| compound | space group | case | theory | remark | computed band gap [eV] | experiment |
|---|---|---|---|---|---|---|
| AuAgSc | I4mm | - | r²SCAN | - | 0.00 | - |
| K3FrI4 | Cmmm | - | rMGGAC | - | 5.16 | - |
| HfTiCN | R3m | on the lattice of VTiCN | GGA-PBEsol | - | 0.00 | - |
| VTiSi | P4/nmm | +2% [100] uniaxial strain | r2SCAN+rVV10 | - | 0.00 | - |
| Heusler InPd2Mn | - | ε_biax = +1.5% in the (001) plane, all other strains zero | LAK | - | 0.00 | - |
| SrO | P42/mnm | - | GGA-PBEsol | - | 2.22 | SrO (Fm-3m): band gap 5.8 eV |
| IrTi5 | Cmmm | - | HISS | - | 0.00 | - |
| WGe2 | I4/mmm | +1% uniaxial strain along [110], other dimensions held | HSE | - | 0.00 | - |
| Hf2S | P-3m1 | - | AM05 | - | 0.00 | - |
| MoLiRb2F6 | Fm-3m | - | r2SCAN+D3(BJ) | - | 2.96 | - |
| Fe3Se4 | Fd-3m | external pressure of 5 GPa | HSE | doubtful: the cell isn't fully relaxed | 0.00 | Fe3Se4 (C2/m) at ambient pressure: band gap 0 eV (metallic, no gap) |
| L12 Ni3Mn | Pm-3m | ε_biax = +1.6% in the (001) plane, all other strains zero | HSE12s | - | 0.00 | unstrained Ni3Mn (ordered fcc, Pm-3m): band gap 0 eV (metallic, no gap) |
| CuAgHf | I4mm | - | sX-LDA | - | 0.00 | - |
| Mn2GaSi | P4/mmm | on the lattice of Mn2AlSi | optPBE-vdW | - | 0.00 | - |
| RbIBr2 | P63/mmc | - | HSE | - | 3.06 | - |
| Sr2PbO4-type SnCd2O4 | - | +0.75% [001] uniaxial strain | r2SCAN+rVV10 | - | 1.08 | - |
| Tl2In | I4/mmm | - | HSE | - | 0.00 | - |
| Sc2HgSe2Te2 | C2 | in the HgGa2Se2Te2 lattice | DFT-LDA | - | 0.93 | - |
| ordered MgSe0.5Te0.5 | P4/mmm | +3.38% shear deformation between [100] and [001] | r²SCAN | - | 1.12 | - |
| 1T-SiTe2 | P-3m1 | -1.2% biaxial strain in the (0001) plane | HSE | - | 0.00 | - |
| K3H2Br | P-3m1 | - | HSE | - | 4.73 | - |
| Na2PtSe2 | Cmc21 | - | GW (G0W0@r2SCAN) | - | 2.07 | - |
| AlZnCu4 | C2/m | -1.5% biaxial strain parallel to (100) | HSE | - | 0.00 | - |
| Hg4Mg2Se5S | Cm | - | ωB97X | - | 5.36 | - |